zircon-type ScVO4 (space group I41/amd), (110) in-plane biaxial strain of +1.5%
functional: r2SCAN meta-GGA
volume: 11.9 Å³ per atom
experiment: unstrained ScVO4 (I41/amd): volume 11.79 Å³/atom (296 K, diffraction)

SnPTe3 (space group P-1)
functional: PET-OMAD-S (machine-learned potential)
transverse wave speed c_T in a polycrystalline solid: 1.366 km/s
Debye temperature from elastic wave velocities: 147.5 K

alpha-NiMoO4 (space group C2/m), +0.8% biaxial strain in the (001) plane
functional: HISS
calculated band gap: 4.92 eV
experiment: unstrained NiMoO4 (C2/m): optical gap 2.81 eV (powder, UV-Vis diffuse reflectance)

rubidium zinc chloride (RbZn2Cl5) (space group C2)
functional: r2SCAN meta-GGA
volume: 27.8 Å³ per atom

MgHf2C (space group R3m)
functional: HSE06 hybrid DFT
minimum optical phonon frequency ω_min at the Γ point (imaginary modes negative): 115.0 1/cm

iron ruthenium silver oxide (FeRuAg2O8) (space group I-4)
functional: DFT (PBEsol)
magnetization M: 0.12 μB per atom

Fe6Co3PdNi2 (space group P4/mmm)
functional: HSE06 hybrid DFT
remark: doubtful: it includes the strain energy of another functional's geometry
formation energy from the elements: -0.21 eV per atom

VF3Cl (space group Pm-3m)
functional: DFT (PBEsol)
remark: doubtful: the run may have ended in a false, metastable or unconverged electronic or spin state
magnetization M: 0.37 μB per atom

vacancy-ordered double perovskite Cs2TeBr6 (space group Fm-3m)
functional: r2SCAN meta-GGA
remark: without LO-TO splitting
highest-frequency Γ mode without LO–TO splitting: 186 1/cm

Be2Zn2STe3 (space group R3m), +2.25% shear strain between [11-20] and [0001]
functional: r2SCAN+D3(BJ)
energy relative to the unstrained structure: 1.107 meV atom⁻¹
shear stress: 0.690 GPa

Ru4PtNi intermetallic (space group P3m1)
functional: PET-OMat-S (machine-learned potential)
second-order elastic constant C44: 95.47 GPa
Voigt-Reuss-Hill Poisson ratio ν_VRH: 0.305
isotropic aggregate V_P: 5.664 km/s
transverse wave speed c_T in a polycrystalline solid: 3.002 km/s
Debye temperature from elastic wave velocities: 417.5 K

Zr2TiPtS8 (space group P2/m), +3.6% uniaxial strain along [010]
functional: r2SCAN+D3(BJ)
calculated lowest direct band-gap energy E_dir: 0.640 eV